Computed values

Nb₂O₆Sr [Pmma] by PBEsol → average volume per atom 13.4 Å³/atom [experimental value: Nb2O6Sr (P21/c): volume = 13.18 Å³/atom (diffraction)]
CO2 [Pbcn], at 4.5 GPa by CHGNet 0.3.0+D3(BJ) (machine-learned potential) → average volume per atom 10.8 Å³/atom [experimental value: CO2 (Pa-3) at ambient pressure: volume = 14.82 Å³/atom (150 K, diffraction)]
Ba₃NbO₉TaZn [P3m1] by HSE06 → average volume per atom 13.7 Å³/atom
Cu₂NiSn [R3m], at a pressure of 2.5 GPa by HSE06 → average volume per atom 13.5 Å³/atom [experimental value: Cu2NiSn (Fm-3m) at ambient pressure: volume = 13.26 Å³/atom (diffraction)]
C₅H₆N₂O₄ [P-1], at a pressure of 6 GPa by HSE06+D3 → average volume per atom 7.7 Å³/atom [experimental value: C5H6N2O4 (P-1) at ambient pressure: volume = 9.88 Å³/atom (293 K, diffraction)]
SZr₂ [P6₃/mmc], at a pressure of 2.5 GPa by OFR2 → average volume per atom 19.7 Å³/atom
Ba₂LuO₆W [P4/mmm], uniaxial strain ∥ [100]: +2% by PBEsol → average volume per atom 14.5 Å³/atom
Ga₄Li₃Mg [P-4m2] by PBEsol → average volume per atom 16.1 Å³/atom
C7H4NiO2S7 [C2/c] by r2SCAN+D3(BJ) → average volume per atom 14.9 Å³/atom [experimental value: volume = 15.38 Å³/atom (diffraction)]
MgCdB4 [Cm] by PET-MAD-S 1.6 (machine-learned potential) → average volume per atom 10.2 Å³/atom
ilmenite-type LiNbO₃ [R-3], uniaxial strain ∥ [1-100]: +1.5% by HSE06 → average volume per atom 11.2 Å³/atom [experimental value: unstrained LiNbO3 (R-3): volume = 11.26 Å³/atom (diffraction)]
AgBiNa₂S₄ [P2] by PET-OMAD-S (machine-learned potential) → average volume per atom 21.5 Å³/atom
BN₄Sc₃ [P-6m2] by PBEsol → average volume per atom 12.1 Å³/atom
ordered EuZnGe₀.₅Sn₀.₅ [P-6m2] by PET-OMat-S (machine-learned potential) → average volume per atom 24.9 Å³/atom
La6CoSn2 [P-62m], +0.75% biaxial strain in the (0001) plane by PET-OMat-S (machine-learned potential) → average volume per atom 30.9 Å³/atom
ordered SnSe₀.₈Te₀.₂ [Immm] by vdW-DF2 → average volume per atom 32.9 Å³/atom
Ag₈Ta [I4/mmm], at a pressure of 4 GPa by PBEsol → average volume per atom 16.4 Å³/atom
ErAgSn [P-62m] by PBEsol → average volume per atom 22.9 Å³/atom
FeMnNiPt [Pmmm] by AM05 → average volume per atom 12.0 Å³/atom
Ni2In-type CaH₂, initial symmetry P63/mmc by SevenNet-l3i5 (machine-learned potential) → average volume per atom 11.2 Å³/atom [experimental value: CaH2 (Pnma): volume = 12.25 Å³/atom (150 K, diffraction)]
rocksalt GaTe by PBEsol → average volume per atom 24.5 Å³/atom [experimental value: GaTe (C2/m): volume = 29.94 Å³/atom (diffraction)]
Al₅RhTi₄ [P4/mmm] by PBEsol → average volume per atom 15.3 Å³/atom
C₅Si₃W₂ [Imm2], uniaxial strain ∥ [010]: -1.5% by PBEsol → average volume per atom 11.3 Å³/atom
Ta8Ge [I4/mmm] by HISS → average volume per atom 17.7 Å³/atom